First-principles data

## triclinic Li₄Ge₅O₁₂ (space group P-1)
r²SCAN results
volume: 10 Å³/atom
experiment: volume = 9.88 Å³/atom (diffraction)

## orthorhombic InCs₃Cl₄ (space group Cmcm)
r²SCAN+rVV10 results
volume: 34 Å³/atom

## monoclinic YNdNa₂Se₄ (space group P2/m)
r²SCAN+rVV10 results
volume: 26 Å³/atom

## Ta3VGe2C2 (space group P3m1)
r²SCAN results
volume: 14 Å³/atom

## La2NiAl7Ge4 (space group P-421m)
r²SCAN results
volume: 20 Å³/atom

## orthorhombic Co₅FeTi₆ (space group Cmmm)
r²SCAN results
volume: 13 Å³/atom

## tetragonal CuCo₄ (space group I4/m)
r²SCAN results
volume: 11 Å³/atom

## cubic Pu₂AgS₄ (space group Fd-3m)
r²SCAN+rVV10 results
volume: 26 Å³/atom

## tetragonal Mg₃₀YCaO₃₂ (space group P4/mmm)
r²SCAN results
volume: 10 Å³/atom

## orthorhombic SnAuPd₃ (space group Cmcm)
r²SCAN results
volume: 17 Å³/atom

## monoclinic Fe₂TlI₈ (space group C2/m)
r²SCAN+U+rVV10 results
volume: 41 Å³/atom

## monoclinic VScSbO₆ (space group C2/c)
r²SCAN+U results
volume: 11 Å³/atom

## orthorhombic Ga₂PdHf (space group Cmcm)
r²SCAN results
volume: 16 Å³/atom

## BaSb2Te4 (space group Fdd2)
r²SCAN+rVV10 results
volume: 36 Å³/atom

## CuSnVS4 (space group Imma)
r²SCAN results
volume: 19 Å³/atom

## orthorhombic AlCrB₄ (space group Immm)
r²SCAN results
volume: 8 Å³/atom

## orthorhombic VCuK₂Se₄ (space group Fddd)
r²SCAN+rVV10 results
volume: 27 Å³/atom
experiment: volume = 27.39 Å³/atom (293 K, diffraction)

## cubic AlIrRhTi (space group F-43m)
r²SCAN results
volume: 14 Å³/atom

## orthorhombic NiSrP (space group Cmce)
r²SCAN results
volume: 20 Å³/atom

## monoclinic HgGe₂Br₄ (space group Cm)
r²SCAN+rVV10 results
volume: 32 Å³/atom

## hexagonal Al₂Pd₃Y (space group P6₃/mmc)
r²SCAN results
volume: 17 Å³/atom

## orthorhombic Zr₃BSe₂ (space group Fddd)
r²SCAN results
volume: 19 Å³/atom

## Fr4AtBr3 (space group Cmmm)
r²SCAN+rVV10 results
volume: 53 Å³/atom

## monoclinic Ho₃NSe₃ (space group C2/c)
r²SCAN results
volume: 24 Å³/atom

## triclinic K₄Na₂Pd(HIO₆)₂·8H₂O (space group P-1)
r²SCAN results
volume: 11 Å³/atom
experiment: volume = 10.75 Å³/atom (diffraction)

## tetragonal Au₅Cu₄Fe (space group P4/mmm)
r²SCAN results
volume: 15 Å³/atom

## cubic WTa₁₅ (space group Pm-3m)
r²SCAN results
volume: 18 Å³/atom

## VW8Mo4 (space group R-3m)
r²SCAN results
volume: 16 Å³/atom

## tetragonal AlCuV (space group P4/nmm)
r²SCAN results
volume: 13 Å³/atom

## tetragonal CeOAt (space group P4/nmm)
r²SCAN+rVV10 results
volume: 27 Å³/atom

## monoclinic SrSb₃ (space group C2/m)
r²SCAN+rVV10 results
volume: 32 Å³/atom

## Ti4CoNi (space group F-43m)
r²SCAN results
volume: 15 Å³/atom